rev-vdW-DF2 run on Pt2S6Sn [P-31m, #162], -2% biaxial strain in the (0001) plane finished: atomic volume = 21 Å^3/atom
HSE06@PBE run on B2Ga3InN6 [P3m1, #156] finished: calculated minimum direct energy gap = 1.895 eV
PET-OMat-S (machine-learned potential) run on CSi7 [Amm2], -1% uniaxial strain along [010] finished: total energy per atom referenced to zero strain = 0.894 meV atom⁻¹, uniaxial tensile stress (negative in compression) = -1.512 GPa
DFT (PBEsol) run on magnesium dioxide (MgO2) [R-3m, #166], +3.6% shear strain between [1-100] and [0001] finished: total energy per atom referenced to zero strain = 2.291 meV atom⁻¹, shear component of the stress tensor = 2.052 GPa
LAK run on nickel sulphide (NiS) [P4/nmm, #129], at 2 GPa finished: calculated E_gap = 0.0 eV; vs experiment: NiS (hexagonal NiAs-type, low-temperature phase, P63/mmc) at ambient pressure: band gap 0.15 eV (single crystal, optical reflectivity)
PBE0@PBE run on Zn2SnSiO6 [R3] finished: calculated minimum direct energy gap = 5.137 eV
PET-OMat-S+D3(BJ) (machine-learned potential) run on GaN5O14 [I-4, #82], at 3 GPa finished: atomic volume = 11 Å^3/atom; vs experiment: GaN5O14 (C2) at ambient pressure: volume 12.78 Å³/atom (173 K, diffraction)
PET-OMAD-S (machine-learned potential) run on ZnS [P63mc], -0.8% biaxial strain in the (11-20) plane finished: atomic volume = 19 Å^3/atom; vs experiment: unstrained ZnS (16-layer polytype, P63mc): volume 19.78 Å³/atom (diffraction)
DFT (PBEsol) run on Br3Cs2I3Pb2 [Cmmm, #65], -0.75% biaxial strain in the (010) plane finished: hole conductivity effective mass (directional harmonic mean) = 0.145 m0, total energy per atom referenced to zero strain = 0.813 meV atom⁻¹, mean in-plane stress (negative in compression) = -0.394 GPa
DFT (PBE) run on NbS4V [Cmmm, #65] finished: N(E) within ~0.2 eV of E_F = 0.698 states/eV per atom, DOS spin polarization near E_F = 26.77 %, largest on-site spin moment = 0.924 μB
rev-vdW-DF2 run on K2CuAsCl6 [Fm-3m] finished: atomic volume = 25 Å^3/atom
DFT (PBE) run on Bi2Sb2Te3Se3, sheet finished: calculated E_gap = 0.5 eV
DFT (r2SCAN) run on titanium(IV) oxide (TiO2) [P3121, #152], +1% uniaxial strain along [11-20], other dimensions held finished: average electron effective mass = 1.20 m0; vs experiment: unstrained TiO2 (anatase, I41/amd): electron mass 1 m_e (approximate)
DFT (LDA) run on AlGaP2 [P3m1, #156] (remark: doubtful: it includes the strain energy of another functional's geometry) finished: formation energy from the elements = -0.5 eV per atom
PET-OMat-S (machine-learned potential) run on Fe3GaC [Pm-3m] finished: arithmetic mean of the Voigt and Reuss shear moduli = 116.8 GPa, Hill Young's modulus E_H = 293.3 GPa, C11 = 416.3 GPa, C12 = 92.43 GPa, C44 = 93.61 GPa, ν_H = 0.256
PBE+D3(BJ) run on BaTe6Zr [Amm2, #38], +1.5% biaxial strain in the (001) plane finished: total energy per atom referenced to zero strain = 4.873 meV atom⁻¹, mean in-plane stress (negative in compression) = 1.644 GPa
r2SCAN+D4 run on GaLuO3 [R-3, #148] finished: calculated minimum direct energy gap = 4.634 eV
DFT (r2SCAN) run on AlBN2 [Pmm2, #25], at 4.5 GPa finished: hole conductivity effective mass (directional harmonic mean) = 1.214 m0
DFT (PBEsol) run on Bi2BrCl4I, two-dimensional structure, +1.5% biaxial strain in its plane finished: calculated minimum direct energy gap = 3.061 eV
MACE-MPA-0 (machine-learned potential) run on Al8CoNi7 [Pmmm, #47] finished: arithmetic mean of the Voigt and Reuss shear moduli = 74.29 GPa, Hill Young's modulus E_H = 194.9 GPa, ν_H = 0.312, polycrystalline longitudinal elastic wave velocity v_l = 6.757 km s⁻¹, polycrystalline transverse sound velocity = 3.533 km s⁻¹, θ_D^el = 514.6 K
DFT (PBEsol) run on potassium hexachlorotantalate(IV) (K2TaCl6) [Fm-3m, #225], +1% uniaxial strain along [110] finished: atomic volume = 26 Å^3/atom; vs experiment: unstrained K2TaCl6 (Fm-3m): volume 27.72 Å³/atom (293 K, diffraction)
DFT (PBE) run on alpha-lithium aluminium oxide, +2.4% biaxial strain in the (0001) plane, other dimensions held finished: static relative permittivity = 15
DFT (PBEsol) run on AgAlCu [P3m1, #156], -2.4% uniaxial strain along [0001] finished: N(E) within ~0.2 eV of E_F = 0.306 states/eV per atom, mean magnitude of the group velocity on the Fermi surface = 9.050 10⁵ m/s, uniaxial tensile stress (negative in compression) = -3.926 GPa
DFT (PBEsol) run on CK6Te [P-6m2, #187], on the lattice of K6CSe (remark: doubtful) finished: N(E) within ~0.2 eV of E_F = 0.385 states/eV per atom
TPSS run on C2Na2Pt [P-3m1, #164] (remark: doubtful) finished: hole conductivity effective mass (directional harmonic mean) = 0.527 m0
rev-vdW-DF2 run on nickel thiogallate (NiGa2S4) [C2/m, #12], +1.5% uniaxial strain along [010], other dimensions held finished: ⟨d_NN⟩ = 2.286 Å, shortest bond length from S to its first coordination sphere = 2.235 Å, distance from S to its farthest first-shell neighbor = 2.408 Å
MACE-MPA-0 (machine-learned potential) run on Al2GaO6Sc [Pmma, #51], Pmma order with 67% unlike pairs finished: highest phonon frequency at q = 0 for the cell used in the calculation = 730.1 cm-1, energy relative to the ordered Imm2 structure = 13.71 meV atom⁻¹
HSE06@PBE run on SnS, sheet, on the lattice of PbS finished: calculated minimum direct energy gap = 1.821 eV
DFT (PBEsol) run on NiO4Pt, two-dimensional structure, +4% biaxial strain in its plane finished: conduction band minimum below the vacuum level = 6.7 eV
DFT (PBEsol) run on C5Si4Sn [P3m1, #156], -1.2% biaxial strain in the (0001) plane finished: total energy per atom referenced to zero strain = 5.295 meV atom⁻¹, mean in-plane stress (negative in compression) = -6.249 GPa
DFT (PBEsol) run on GaInS2, two-dimensional structure (remark: doubtful) finished: E_vac − E_VBM = 6.2 eV
DFT (PBEsol) run on CrN3NbTi [P-3m1, #164] finished: atomic volume = 9 Å^3/atom